{"compound": "monoclinic copper germanium sulfide", "method": "hybrid DFT (HSE06)", "complexity factor of the holes in HSE06": 2.7, "hole mass in HSE06, in the lightest direction [mₑ]": 0.25, "hole mass in HSE06, in the heaviest direction [mₑ]": 2.63, "least vertical distance from the holes' band to the next, near its edge, in HSE06 [eV]": 0.03, "assured complexity factor of the holes in HSE06": 2.7, "assured density-of-states mass of the holes in HSE06 [mₑ]": 1.19}
{"compound": "orthorhombic TiNb2B4 (titanium niobium boride)", "space_group": "Immm, No. 71", "system": "(112) facet", "method": "DFT (r2SCAN)", "work function [eV]": 4.25}
{"compound": "hexagonal Ir2B (iridium boride)", "space_group": "P63/mmc, No. 194", "system": "dilute-limit Ti incorporation", "method": "DFT-LDA", "heat of solution of Ti on Ir's site [eV]": -2.27, "heat of solution of Ti on Ir's site at saturation [eV]": 0.85, "change of volume by one atom of Ti on Ir's site [Å³]": 0.4}
{"compound": "orthorhombic CaRhBi intermetallic", "space_group": "Pnma, No. 62", "method": "r2SCAN+rVV10", "density [g/cm³]": 8.55, "energy above competing phases [meV/atom]": 24, "cohesive energy [eV/atom]": 4.18, "states at Fermi level [per eV per atom]": 0.50}
{"compound": "alpha-strontium cyanamide", "space_group": "Pnma, No. 62", "method": "r2SCAN+rVV10", "volume [Å³/atom]": 16.4, "measured": "SrCN2 (R-3m): volume = 17.12 Å³/atom (293 K, diffraction)"}
{"compound": "monoclinic C6H6ON2S2", "space_group": "P21, No. 4", "method": "r2SCAN+rVV10", "shear modulus [GPa]": 5, "Young's modulus [GPa]": 13}
{"compound": "CdAl4As4S", "space_group": "Cm", "method": "G₀W₀@r2SCAN", "theoretical band gap by G0W0 [eV]": 2.77}
{"compound": "tetragonal Ru3Si (ruthenium silicide)", "space_group": "P4/mmm, No. 123", "system": "neutral Ru vacancy", "method": "r2SCAN with the RPA's correction", "energy of a vacancy of Ru with the RPA's correction [eV]": 1.99}
{"compound": "tetragonal Ca2GaPN4 (100) surface", "space_group": "I-4, No. 82", "method": "DFT (r2SCAN)", "surface energy [J/m2]": 1.61}
{"compound": "Pd4B", "space_group": "C2/c", "system": "(021) surface", "method": "DFT (r2SCAN)", "surface energy [J/m2]": 1.56}
{"compound": "cubic cobalt antimony sulfide (CoSbS)", "space_group": "P213, No. 198", "system": "interstitial P atom", "method": "r2SCAN, against HSE06's band edges", "defect's donor level, below the conduction-band bottom [eV]": 0.62, "defect's deepest level, from the nearer band edge [eV]": 0.64}
{"compound": "cubic Fe3Ge (iron germanide)", "space_group": "Pm-3m, No. 221", "system": "(111) facet", "method": "DFT (r2SCAN)", "work function [eV]": 4.65}
{"compound": "Zr4PSe5", "space_group": "C2/m", "method": "r2SCAN+rVV10", "volume [Å³/atom]": 22.9}
{"compound": "K24Ag7TiF48", "space_group": "P-1", "method": "DFT (r2SCAN)", "density [g/cm³]": 3.33, "energy above competing phases [meV/atom]": 1, "cohesive energy [eV/atom]": 3.60}
{"compound": "trigonal Li2PbSiO4 (10-10) surface", "space_group": "P3121, No. 152", "system": "on: cation", "method": "DFT (r2SCAN)", "adsorption energy of H2O on a metal or metalloid ion [eV]": -1.13, "adsorption energy of NH3 on a metal or metalloid ion [eV]": -0.75, "adsorption energy of H2O on a metal or metalloid ion less that of NH3 [eV]": -0.38}
{"compound": "trigonal W2Al intermetallic", "space_group": "P-3m1, No. 164", "system": "(11-20) facet", "method": "DFT (r2SCAN)", "remark": "on (11−20)", "barrier to splitting gaseous N2 in r2SCAN [eV]": 0.00}
{"compound": "rhombohedral ScGa(BO3)2", "space_group": "R-3, No. 148", "method": "hybrid DFT (HSE06)", "theoretical least direct gap [eV]": 6.68}
{"compound": "SrRhPtSn2", "space_group": "P4/nmm", "system": "(101) surface", "method": "DFT (r2SCAN)", "surface energy [J/m2]": 1.05}
{"compound": "tetragonal Sc2Ni3IrSi4 (scandium nickel iridium silicide)", "space_group": "P4mm, No. 99", "method": "DFT (r2SCAN)", "volume [Å³/atom]": 14.2}
{"compound": "orthorhombic CuPtAsS2", "space_group": "Cmc21, No. 36", "method": "r2SCANh", "formation energy [eV/atom]": -0.51}
{"compound": "monoclinic Ba8AgGa2 intermetallic", "space_group": "C2/m, No. 12", "method": "r2SCAN+rVV10", "volume [Å³/atom]": 42.9}
{"compound": "orthorhombic ErNiGeSi2", "space_group": "Cmmm, No. 65", "method": "DFT (r2SCAN)", "shear modulus [GPa]": 81, "Young's modulus [GPa]": 199}
{"compound": "tetragonal Ag2CdGeTe4 (001) surface", "space_group": "I-4, No. 82", "method": "r2SCAN+rVV10", "remark": "may be polar", "surface energy [J/m2]": 0.50}
{"compound": "orthorhombic strontium plumbate (100) surface", "method": "r2SCAN+rVV10", "surface energy [J/m2]": 1.21}
{"compound": "NbWB2", "space_group": "Amm2", "method": "r2SCAN+rVV10", "bulk modulus [GPa]": 319}
{"compound": "Hf3TiO8", "space_group": "I-42m", "system": "(001) surface", "method": "HSE06, as a correction to r2SCAN", "remark": "about 0.6 eV less on a face of like energy", "electron affinity by HSE06 [eV]": 3.56, "ionisation energy by HSE06 [eV]": 8.80}
{"compound": "tetragonal barium calcium tungstate (Ba2CaWO6)", "space_group": "I4/m, No. 87", "system": "(100) facet", "method": "DFT (r2SCAN)", "surface energy [J/m2]": 1.07}
{"compound": "Pd6Te", "space_group": "R-3m", "method": "DFT (r2SCAN)", "theoretical band gap [eV]": 0.00}
{"compound": "orthorhombic Y3Cu4Si4 (yttrium copper silicide)", "space_group": "Immm, No. 71", "method": "DFT (r2SCAN)", "volume [Å³/atom]": 16.7}
{"compound": "tetragonal Ac2SnTe (actinium tin telluride)", "space_group": "I41/amd, No. 141", "system": "(101) facet", "method": "DFT (r2SCAN)", "work function [eV]": 3.13}
{"compound": "orthorhombic LiU3O8 (lithium uranium oxide)", "space_group": "Amm2, No. 38", "method": "hybrid DFT (HSE06)", "formation energy [eV/atom]": -3.42}
{"compound": "orthorhombic Ba3InAs3 (barium indium arsenide)", "space_group": "Cmce, No. 64", "method": "r2SCAN+rVV10", "bulk modulus [GPa]": 40}